Crystal  Space group  System  Method  Remark  Calculated band gap [eV]  measured
K2HfF4Br2  C2/m  -  DFT-PBEsol  doubtful: two programs disagree under PBEsol  5.19  -
ordered Sn0.75Ge0.25Se  Cm  at 1 gigapascals  LC-ωPBE  -  4.47  -
MoV2TaC4  R3m  -  DFT-HSE06  -  0.00  -
CaVZnF6  P312  +1.2% biaxial strain in the (0001) plane  PBEsol+DMFT  -  3.65  -
HfTi4NbN6  P4/mmm  -  DFT-HSE06  -  0.00  -
La2AgIn3  Cm  -  DFT-HSE06  -  0.00  -
HfIn2Tl  I-4m2  -  DFT-r2SCAN  -  0.00  -
ordered Sr2Si0.5Ge0.5O4  F222  -  r²SCAN+SOC  -  4.30  -
SbNbO4  P2_1/c  -  DFT-HSE06  -  3.32  SbNbO4 (Pna21): band gap 3.1 eV (powder, diffuse reflectance)
Ga4AlN3As2  Imm2  -  DFT-r2SCAN  -  0.00  -
tetragonal AgInS2  -  (001) plane strained biaxially by -4.5%, remaining dimensions unchanged  GAM  -  1.09  unstrained AgInS2 (chalcopyrite, I-42d): band gap 1.87 eV (300 K)
AgSn3  R-3m  -  DFT-HSE06  -  0.00  -